Calculated properties

## NiSi3P4 (I-42m, tetragonal), neutral P self-interstitial, supercell of 32 atoms
r²SCAN results
largest shift of a host atom: 0.881 Å

## Mg4InSb (R-3m, rhombohedral), neutral Sb on the In site, supercell of 24 atoms
PBEsol results
density of states within about 0.4 eV of the Fermi level: 0.283 states/eV per atom

## Zn2SSe (R3m), (11-20) surface, 7.8 Å film
MACE-MPA-0 (machine-learned potential) results
surface energy: 0.3 J/m2

## Hf3ZrN4 (Pm-3m, cubic)
PBEsol results
density: 12.32 g/cm³
mean distance to the nearest neighbour: 2.257 Å
lattice constant a: 4.514 Å
mean distance from Hf to its 6 nearest neighbours: 2.257 Å
mean distance from Zr to its 6 nearest neighbours: 2.257 Å

## HfTaTe4 (P2/m, monoclinic), Bi dopant on a Te site (next to 2 Hf and 1 Ta), 1 out of 16
r2SCAN+D3(BJ) results
remark: doubtful: the cells may differ in a second way, such as a distortion that only some of them made, so their differences needn't come from the stated change
density of states within about 0.4 eV of the Fermi level: 0.411 states/eV per atom

## α-quartz SiO2 (P3221), (0001) surface, 5.5 Å film
HSEsol results
electron affinity: 4.6 eV
measured: SiO2 (amorphous): electron affinity = 0.9 eV (300 K, approximate)

## ZrTaNb2N4 (P3m1), (11-20) surface, 6.0 Å film
PBEsol results
density of states within about 0.2 eV of the Fermi level: 0.626 states/eV per atom

## Ca2PI (R-3m, rhombohedral), (11-20) facet, 8.6 Å thick film
r²SCAN results
electron affinity: 2.1 eV

## VPt3 (Pm-3m, cubic), W dopant on a vanadium site, 1 out of 8
r²SCAN results
density of states within about 0.4 eV of the Fermi level: 0.794 states/eV per atom
spin polarisation near the Fermi level: 60.83 %
net spin moment of the cell: 11.21 μB
largest spin moment on one atom: 1.810 μB

## Sn (Fm-3m, cubic), (111) facet, 13.9 Å thick film
PBE results
surface energy: 0.3 J/m2
measured: Sn (I41/amd): mean surface energy = 0.673 J/m² (at melting point, in vacuum, zero creep)

## Ga3Al3P2As4 (P3m1, trigonal)
GFN1-xTB (tight binding) results
elastic constant C44: 24.28 GPa

## TiCrH (Amm2)
PBE results
transverse speed of sound in a polycrystal: 3.524 km/s
elastic Debye temperature: 543.3 K

## Si3GeC2O4 (C2, monoclinic)
PBE+D3(BJ) results
volume: 11 Å³/atom

## ScAlO3 (R3c, rhombohedral)
r²SCAN results
volume: 10 Å³/atom
measured: ScAlO3 (Pnma): volume = 9.30 Å³/atom (293 K, diffraction)

## Re3MoTe8 (Pm, monoclinic)
PBE+D3(BJ) results
density of states within about 0.4 eV of the Fermi level: 0.466 states/eV per atom

## GeBiSbTe4 (P21/m, monoclinic), 2D form, 1 layer thick
rev-vdW-DF2 results
electron affinity: 4.3 eV

## chalcopyrite LiInTe2, neutral Li vacancy defect, supercell of 32 atoms
r²SCAN results
net spin moment of the cell: 0.921 μB
largest spin moment on one atom: 0.099 μB

## YTiGe (P4/nmm, tetragonal), (100) facet, 10.0 Å thick film
PBEsol results
surface energy: 1.7 J/m2

## TiSi3C4 (P-4m2, tetragonal), Sc dopant on a Ti site, 1 out of 4
PET-OMat-S (machine-learned potential) results
substitution energy: 1.0 eV

## CoMg4O5 (Immm)
rigid-ion Morse (force field) results
volume: 10 Å³/atom

## W2S3Se (P-3m1), F substituting for S (site 2 of 3), 5.56% F
PBE+D3(BJ) results
lattice constant a: 3.175 Å
lattice constant c: 24.56 Å
mean distance from the doped site to its 3 nearest neighbours: 2.299 Å
change in volume per atom: -0.695 %

## β-Si3N4, (0001) facet, 7.3 Å thick film
HSE06@PBE results
ionization energy: 6.7 eV

## MgZnO2, (110) thin film, ~8 Å thick ({100} of the parent cubic lattice), outermost Zn replaced by Sn
PBE results
ionization energy: 4.5 eV

## ZrMoS3Te (P3m1), Ta substituting for Zr, 1 in 4
PBE+D3(BJ) results
substitution energy: 1.0 eV

## AlP (I-4m2, tetragonal), neutral H interstitial, -2% biaxial (001) strain, 32-atom supercell, Al-rich conditions
PBE+D3(BJ) results
remark: doubtful: it includes the strain energy of another functional's geometry
defect formation energy: 2.1 eV

## Hf2Zr2WC5 (R-3m, rhombohedral)
PET-OMat-S (machine-learned potential) results
bulk modulus: 248 GPa

## L12 PdAu3 (Pm-3m), neutral B interstitial, 32-atom cell, Au-rich
SevenNet-0 (machine-learned potential) results
defect formation energy: 0.3 eV

## Ba2LaCu2TaO8 (P4/mmm, tetragonal), neutral Ta on the Cu site, 28-atom supercell, referenced to the pure elements
r²SCAN results
remark: doubtful: it includes the strain energy of another functional's geometry
defect formation energy: -3.9 eV

## BaCaZr2O6 (Fm-3m, cubic)
PBE results
shear modulus (Hill average): 88.65 GPa
Young's modulus (Hill average): 222.9 GPa
highest zone-centre vibration of the computed cell: 812.0 cm⁻¹
Poisson's ratio (Hill average): 0.257
longitudinal speed of sound in a polycrystal: 7.248 km/s
transverse speed of sound in a polycrystal: 4.144 km/s

## In3Ga3Sb2As4 (Cm, monoclinic), (010) facet, 19.2 Å thick film
r²SCAN results
electron affinity: 4.2 eV

## BiSbTe3 (P21/m), sheet, 1 layer
HSE06@PBE results
calculated band gap: 1.2 eV

## Zr3N4 (I41/amd, tetragonal), C dopant on a N site, 1 out of 16
PBE results
substitution energy: 3.7 eV